Calculated properties

| Crystal | Symmetry | System | Method | Net moment [μB/atom] | measured |
|---|---|---|---|---|---|
| tetragonal As1 La1 Mn1(100) surface | P4/nmm | 8.0-Å-thick slab | DFT-PBE | 0.59 | - |
| L12 Ni3Fe(111) surface | - | 6.1-Å-thick slab | DFT-PBEsol | 1.28 | - |
| FeCo | Pm-3m | - | revPBE | 2.19 | saturation moment per atom 2.4 μB (nearly complete atomic order) |
| orthorhombic As1 Co1 Mn1(100) surface | Pmm2 | 8.8-Å-thick slab | DFT-PBEsol | 1.08 | - |
| α-TiCl3 | R-3 | sheet, 1 layer | optB86b-vdW | 0.25 | - |
| tetragonal Co1 Fe1 Pd1(100) surface | I4mm | 5.6-Å-thick slab | AM05 | 1.72 | - |
| monoclinic Cu1 Ni1(100) surface | C2/m | 13.6-Å-thick slab | DFT-PBEsol | 0.16 | - |
| γ′-trinickel aluminide | Pm-3m | - | DFT-PBEsol | 0.18 | net moment 0.0563 μB/atom (at a low temperature) |
| tetragonal As2 Ba1 Co1 Mn1(100) surface | I-4m2 | 4.0-Å-thick slab | DFT-PBE | 0.83 | - |
| cubic Co2 Mn1 Ti1 | Fm-3m | - | DFT (LDA) | 1.20 | - |
| Fe3NiB2 | Fmm2 | (110) surface, 7.2 Å film | DFT (LDA) | 1.03 | - |
| Co1 Rh1 | - | (001)-oriented slab, film thickness ca. 8 Å, Miller–Bravais indices {10-11} in the hexagonal parent, Ru substitution at the outermost Co positions | DFT (LDA) | 0.32 | - |